Cr3Ir (Pm-3n) was studied in RPBE, where its Cr spin magnetic moment ms equals 1.29 μB.
Experimentally, Ni (Fm-3m) has a = 3.52 Å. face-centered cubic nickel was studied in PBE+D3, where its lattice parameter a equals 3.478 angstrom.
Experiment gives CeO2 (Fm-3m) a volume of 13.18 Å³/atom (298 K, diffraction). Within GGA-PBEsol, fluorite cerium(IV) oxide is found to have an atomic volume of 13.1 A^3/atom.
Experiment gives K3SbS4 (Cmc21) a = 10.731, b = 11.279, c = 7.709 Å (powder, 295 K, synchrotron X-ray diffraction, on the paper's own axes). orthorhombic potassium thioantimonate was studied in r²SCAN-L, where its lattice parameter a equals 10.619 angstrom, its unit cell dimension b equals 11.341 angstrom and its lattice constant c equals 7.680 angstrom.
When SmScO3 (Pnma) is measured, the band gap is 5.55 eV (film, ellipsometry). orthorhombic samarium scandate (SmScO₃) (No. 62) (with r2SCAN cell and atomic positions) was studied in HSE (remark: 4f levels left out), where its calculated band gap equals 6.21 eV.
In the lab, Mn3B4 (Immm) shows a volume of 8.24 Å³/atom (diffraction). orthorhombic Mn₃B₄ (No. 71) was studied in SCAN, where its atomic volume equals 8.1 A^3/atom.
In experiments on Ti3O5(OH)2 (layered trititanate, C2/m), the band gap is 3.65 eV (nanostructure, UV-vis diffuse reflectance). Within revPBE, monoclinic trititanic acid (Ti₃O₅(OH)₂) (No. 12) is found to have a calculated min. direct gap of 3.18 eV.
In experiments on Y2Fe14B (P42/mnm), a = 8.751 Å (298 K). Within HSE, Y2Fe14B (P42/mnm) is found to have a lattice parameter a of 8.865 angstrom and a lattice constant c of 12.224 angstrom.
When PdCu3 (Pm-3m) is measured, a = 3.65 Å (L1_2). Within r²SCAN+D3, L12 PdCu3 (Pm-3m) is found to have a lattice parameter a of 3.646 angstrom.
Experiment gives YbAs (Fm-3m) a C11 of 250.5 GPa (NaCl structure, single crystal, Brillouin scattering) and a C12 of 147.8 GPa (NaCl structure, single crystal, Brillouin scattering). cubic ytterbium arsenide (YbAs) (No. 225) was studied in PBE+D3, where its isotropic modulus of rigidity equals 32.9 GPa, its tensile modulus (isotropic) equals 84.4 GPa, its isotropic Poisson's ratio equals 0.282, its C11 equals 169 GPa, its C12 equals 12.0 GPa and its C13 equals 12.0 GPa.
When NiB (Cmcm) is measured, the formation enthalpy is -46 kJ/mol (quoted from thermochemical reference data). NiB (Cmcm) was studied in r²SCAN-L, where its formation energy equals -0.20 eV/atom.
Experimentally, NaLuS2 (R-3m) has a = 3.887, c = 19.706 Å (293 K, diffraction). Within revPBE+D3, NaLuS2 (R-3m) is found to have a lattice parameter a of 3.841 angstrom and a lattice constant c of 19.468 angstrom.
Measurements on MnWO4 (P2/c) find a volume of 11.58 Å³/atom (diffraction). huebnerite manganese(II) tungstate was studied in MS2, where its atomic volume equals 11.3 A^3/atom.
In experiments on YFeO3 (Pnma), the size of the birefringence is 0.034 (single crystal, n_a - n_b, light along c, wavelengths 1100-1800 nm; later compensator data somewhat smaller, polarization rotation spectrum). perovskite yttrium orthoferrite was studied in HSE06+D3 (remark: of the electrons alone, at long wavelengths), where its refractive index n equals 2.23 and its linear birefringence equals 0.0506.
monoclinic Na₂Zn₃(SeO₃)₄ (No. 15) was studied in r²SCANh, where its lattice parameter a equals 12.202 angstrom, its unit cell dimension b equals 6.699 angstrom, its lattice constant c equals 14.526 angstrom and its interaxial angle β equals 90.13 °.
Experiment gives SbSI (Pnma) a volume of 29.49 Å³/atom (diffraction). Within B3LYP, paraelectric antimony sulfide iodide (remark: it relaxed far from the starting structure) is found to have an atomic volume of 42.0 A^3/atom.
Experiment gives Ba6SbB3S12 (P21/c) a volume of 25.59 Å³/atom (293 K, diffraction). Ba6SbB3S12 (P21/c) was studied in optB86b-vdW, where its atomic volume equals 25.1 A^3/atom.
In the lab, Cs2TeBr6 (Fm-3m) shows a volume of 35.71 Å³/atom (diffraction). Within B3LYP, vacancy-ordered double perovskite Cs2TeBr6 (Fm-3m) is found to have an atomic volume of 42.7 A^3/atom.
Measurements on Ag8SnSe6 (Pmn21) find a band gap of 0.82 eV. Ag8SnSe6 (Pmn21) (on the r2SCAN structure) was studied in HSE06 with spin-orbit coupling (remark: it relaxed far from the starting structure), where its calculated min. direct gap equals 0.79 eV.
monoclinic K₂AgIn₃Se₆ (No. 15) (based on the r²SCAN-rVV10 crystal structure) was studied in G0W0 from r²SCAN, where its calculated min. direct gap equals 2.52 eV.
Experimentally, IrSi3 (P63mc) has a volume of 13.57 Å³/atom (diffraction). hexagonal iridium trisilicide (IrSi₃) (No. 186) was studied in GGA-PBE, where its atomic volume equals 15.9 A^3/atom.
Experiment gives FeS2 (Pa-3) a shear modulus of 132.5 GPa (pyrite, isotropic polycrystalline average), a Young's modulus of 286.8 GPa (pyrite, 298 K, average value), a Poisson's ratio of 0.15 (pyrite, isotropic polycrystalline average), a C11 of 381.8 GPa (single crystal, 300 K) and a C12 of 31 GPa (single crystal, 300 K). Within revTPSS, iron pyrite (FeS₂) is found to have an isotropic modulus of rigidity of 143 GPa, a tensile modulus (isotropic) of 330 GPa, an isotropic Poisson's ratio of 0.158, a C11 of 417 GPa, a C12 of 33.1 GPa and a C13 of 33.1 GPa.
Pt2Si (I4/mmm) was studied in r²SCAN+rVV10, where its cohesive energy equals 6.44 eV/atom.
Measurements on Ga2O3 (C2/m) find a shear modulus of 88 GPa (β, 298 K, Voigt average of measured single-crystal stiffnesses), a Young's modulus of 261 GPa (β, single crystal, nanomechanical resonators) and a Poisson's ratio of 0.31 (single crystal, resonant ultrasound spectroscopy). monoclinic gallia was studied in r²SCAN+D3, where its isotropic modulus of rigidity equals 80.3 GPa, its tensile modulus (isotropic) equals 210 GPa, its isotropic Poisson's ratio equals 0.310, its C11 equals 246 GPa, its C12 equals 127 GPa and its C13 equals 142 GPa.
Measurements on Cu4O3 (I41/amd) find a = 5.837, c = 9.932 Å. Cu4O3 (I41/amd) was studied in GGA-PBE, where its lattice parameter a equals 5.923 angstrom and its lattice constant c equals 9.856 angstrom.
In the lab, AlO(OH) (Pnma) shows a = 9.425 Å (Pbnm b is Pnma a, on the paper's own axes). Within r²SCAN, diaspore (AlO(OH)) (Pnma) is found to have a lattice parameter a of 9.406 angstrom, a unit cell dimension b of 2.840 angstrom and a lattice constant c of 4.393 angstrom.
Within PBE+D3, Mo2S3 (P21/m) is found to have a lattice parameter a of 6.048 angstrom, a unit cell dimension b of 3.163 angstrom, a lattice constant c of 8.531 angstrom and an interaxial angle β of 102.37 °.
In the lab, Sr2(VO)3(SeO3)5 (Pnma) shows a = 16.921, b = 10.644, c = 9.059 Å (293 K, diffraction, on the paper's own axes). orthorhombic Sr₂(VO)₃(SeO₃)₅ (No. 62) was studied in r²SCAN+rVV10, where its lattice parameter a equals 16.560 angstrom, its unit cell dimension b equals 10.617 angstrom and its lattice constant c equals 9.010 angstrom.
As measured, EuGa2Se4 (Fddd) has a = 12.736, b = 21.336, c = 21.579 Å (diffraction, on the paper's own axes). orthorhombic EuGa₂Se₄ (No. 70) was studied in HSEsol, where its lattice parameter a equals 12.669 angstrom, its unit cell dimension b equals 21.182 angstrom and its lattice constant c equals 21.502 angstrom.
Within r²SCAN0, alpha-chromic oxide (remark: in its own antiferromagnetic order) is found to have a magnetization M of 0.00 μ_B/atom.
In the lab, GaN (P63mc) shows a volume of 11.52 Å³/atom (diffraction). alpha-gallium(III) nitride was studied in BLYP, where its atomic volume equals 12.1 A^3/atom.
When K3Cu3Th2S7 (Cmcm) is measured, the optical gap is 2.49 eV (at an unstated temperature, by optical spectroscopy). Within HISS, orthorhombic K₃Cu₃Th₂S₇ (No. 63) (with r2SCAN cell and atomic positions) is found to have a calculated band gap of 2.63 eV.